DFT results

Q: What does DFT (PBEsol) give for ScTi$_{3}$N (No. 221) (at 1.5 GPa)?
A: The DOS within ~0.2 eV of E$_{F}$ is 1.127 states/eV per atom.

Q: What does SevenNet-l3i5 (machine-learned potential) give for NiCoMo$_{2}$P$_{2}$ (No. 189) (at 1.5 GPa)?
A: The cell volume per atom is 12.2 Å³ per atom.

Q: What does DFT (PBEsol) give for tetragonal magnesium hydride?
A: The calculated band gap is 3.48 eV.

Q: What does DFT (PBE) give for Na$_{6}$AsPO$_{8}$ (No. 195) (at 2.5 GPa) (remark: doubtful)?
A: The direction-averaged hole mass m$_{h}$ (harmonic mean) is 4.256 m₀.

Task: estimate the DFT (PBE) result for ordered Hf$_{0.75}$Zr$_{0.25}$O$_{2}$ (No. 38) ([010]–[100] shear strain: +3.38%) (remark: doubtful).
Answer: direction-averaged hole mass m$_{h}$ (harmonic mean) 1.229 m₀

Task: estimate the DFT (r2SCAN) result for AgInO (No. 111) (remark: doubtful: it includes the strain energy of another functional's geometry).
Answer: E$_{form}$ -0.29 eV/atom

Task: estimate the DFT (LDA) result for TiSiGe (C2/m) (+2.4% biaxial strain in the (001) plane).
Answer: cell volume per atom 15.0 Å³ per atom

Q: What does optB88-vdW give for ordered Hf$_{0.5}$Zr$_{0.5}$SiO$_{4}$ (No. 119) (under biaxial strain of -3% in the (001) plane)?
A: The strain energy E$_{s}$ is 26.12 meV per atom and the average in-plane stress (tensile positive) is -13.39 GPa.

Task: estimate the DFT (PBEsol) result for ZrHfCN (No. 123).
Answer: lowest zone-center optical phonon frequency (negative if imaginary) 189.5 cm⁻¹

Q: What does Tersoff (force field) give for 21R-SiC (R3m) (-0.75% uniaxial strain along [1-100])?
A: The cell volume per atom is 10.0 Å³ per atom.
In the lab, unstrained SiC (P3m1) shows a volume of 10.33 Å³/atom (diffraction).

Q: What does PW91 give for Co$_{3}$Fe$_{4}$ (No. 166)?
A: The net magnetization is 2.13 Bohr magnetons per atom.

Task: estimate the DFT (PBEsol) result for magnesium germanium nitride (No. 166) (under biaxial strain of -1% in the (0001) plane).
Answer: lattice parameter along the a axis 2.935 Å, unit cell dimension c 14.96 Å, density ρ 5.580 g cm⁻³, nearest-neighbor distance averaged over all atoms 2.067 Å, d$_{min}$(N–first shell) 2.027 Å and maximum distance from N to its first-shell neighbors 2.185 Å
In experiments on unstrained MgGeN2 (Pna21), the density is 4.41 g/cm³ (X-ray density, X-ray powder diffraction).

Q: What does DFT (PBE) give for ordered LiMg$_{0.5}$Cd$_{0.5}$ (No. 194)?
A: The cell volume per atom is 21.5 Å³ per atom.

Q: What does DFT (r2SCAN) give for sodium iridate (No. 12)?
A: The cell volume per atom is 11.3 Å³ per atom.

Task: estimate the DFT (PBE) result for Bi7Sb (R3m) (-2% uniaxial strain along [0001]).
Answer: average strain perpendicular to the loading direction 0.430 %

Task: estimate the LDA (VWN) result for Zn$_{2}$MnLa (No. 123) (constrained to the LaMnAu$_{2}$ lattice).
Answer: net magnetization 0.84 Bohr magnetons per atom

Task: estimate the PBE+U result for MnMg$_{4}$O$_{5}$ (No. 156).
Answer: net magnetization 0.50 Bohr magnetons per atom

Q: What does DFT (PBE) give for α-aluminum fluoride (No. 167)?
A: The lattice parameter along the a axis is 5.063 Å, the unit cell dimension c is 12.62 Å, the density ρ is 2.987 g cm⁻³ and the nearest-neighbor distance averaged over all atoms is 1.824 Å.
In the lab, AlF3 (R-3c) shows a = 4.925, c = 12.448 Å (VF3 type) and a density of 3.197 g/cm³ (293 K).

Task: estimate the DFT (PBEsol) result for NbZrSr$_{2}$O$_{6}$ (No. 25) (constrained to the Sr$_{2}$ZrPbO$_{6}$ lattice).
Answer: DOS within ~0.2 eV of E$_{F}$ 0.250 states/eV per atom

Q: What does SCAN give for Ta$_{2}$BaLi$_{2}$O$_{7}$ (No. 139)?
A: The CBM effective mass is 0.44 m₀.

Task: estimate the DFT (LDA) result for GeSiCSn (P3m1).
Answer: DOS within ~0.2 eV of E$_{F}$ 0.179 states/eV per atom

Task: estimate the DFT (PBE) result for cubic cesium lead bromide ((111) plane strained biaxially by +2%, remaining dimensions unchanged).
Answer: nearest-neighbor distance averaged over all atoms 3.289 Å, d$_{min}$(Pb–first shell) 3.043 Å and maximum distance from Pb to its first-shell neighbors 3.043 Å

Q: What does rev-vdW-DF2 give for Cd$_{2}$Cu$_{3}$MgO$_{6}$ (No. 99) (at 3 GPa)?
A: The lattice parameter along the a axis is 3.896 Å, the unit cell dimension c is 9.595 Å, the density ρ is 6.108 g cm⁻³, the nearest-neighbor distance averaged over all atoms is 2.018 Å and the mean distance d$_{avg}$ of the 4 nearest atoms from the Cu site is 1.978 Å.

Task: estimate the PET-OMat-S (machine-learned potential) result for CuAu3 (Pm-3m).
Answer: lowest zone-center optical phonon frequency (negative if imaginary) 75.33 cm⁻¹